Simulation summary

## Co3 Cu3 Ni1 (space group Imm2), (010)-oriented surface, film thickness 7.0 Å
DFT-PBEsol results
surface energy: 2.40 J/m2

## Al1 Ir1 La1, (010)-cut slab, film thickness ~8 Å, plane indexed on the ordered lattice, Ga replacing the outermost Al atoms
DFT-HSE06 results
calculated band gap: 0.00 eV

## La2Rh4ZnGe3 (space group P-4m2), neutral Rh-on-Ge antisite (4-fold site), 30-atom cell
r²SCAN+SOC results
density of states within about 0.4 eV of the Fermi level: 0.545 states/eV per atom

## Co2FeSi (space group P4/mmm)
DFT-PBEsol results
density of states within about 0.4 eV of the Fermi level: 0.908 states/eV per atom
spin polarisation near the Fermi level: -54.62 %
largest spin moment on one atom: 2.656 μB
measured: Co2FeSi (L2_1 full Heusler, Fm-3m): ordered moment = 2.6 μB (for Fe, 300 K, XMCD at L2)

## Co3AgCu2 (space group P3m1), (11-20) surface, 6.4 Å film
DFT-PBEsol results
surface energy: 1.90 J/m2

## Ag8 Ni1 (space group I4/mmm)
DFT-PBEsol results
density of states within about 0.4 eV of the Fermi level: 0.423 states/eV per atom

## NiAs-type titanium monosulfide, (11-20)-oriented surface, film thickness 11.2 Å
DFT-r2SCAN results
density of states within about 0.2 eV of the Fermi level: 0.740 states/eV per atom

## Mo1 Pd1 V1 (space group P4/nmm)
SevenNet-0 (machine-learned potential) results
volume: 14.7 Å³/atom

## Co1 Ir1 Ti4 (space group P4/mmm), (101)-oriented surface, film thickness 11.5 Å
DFT-r2SCAN results
work function: 3.19 eV

## Hf2 Ni3 Pt3 (space group P6_3/mmc), substitutional Ti impurity at the Hf site (site 2 of 2), substituted fraction x = 1/12
DFT-PBEsol results
density of states within about 0.4 eV of the Fermi level: 0.242 states/eV per atom

## Co6 Ge4 Si1 Sn1 (space group P6/mmm)
DFT-r2SCAN results
calculated band gap: 0.00 eV

## B4 Cd1 Mg1 (space group Pmmm)
BLYP results
remark: doubtful: it includes the strain energy of another functional's geometry
energy of mixing from MgB2 and CdB2 in the P6/mmm structure: 25.53 meV/atom

## Hf1 S2 Se2 Zr1 (space group Pm), freestanding sheet, 2L
optB88-vdW results
hole mass (harmonic mean over directions): 0.214 m_e

## In7 Y1 (space group Fm-3m), substitutional Tl impurity at the In site (next to 10 In and 2 Y), substituted fraction x = 1/28
DFT-PBEsol results
density of states within about 0.4 eV of the Fermi level: 0.477 states/eV per atom

## zirconium diselenide (space group Fd-3m)
GFN1-xTB (tight binding) results
shear modulus (Hill average): 14.07 GPa
Young's modulus (Hill average): 35.76 GPa
elastic constant C11: 36.94 GPa
elastic constant C12: 20.49 GPa
elastic constant C44: 20.16 GPa
Poisson's ratio (Hill average): 0.271

## Al5 Ba1 Ni1 Pt1 (space group Imm2), (010)-oriented surface, film thickness 14.4 Å
DFT-HSE06 results
calculated band gap: 0.00 eV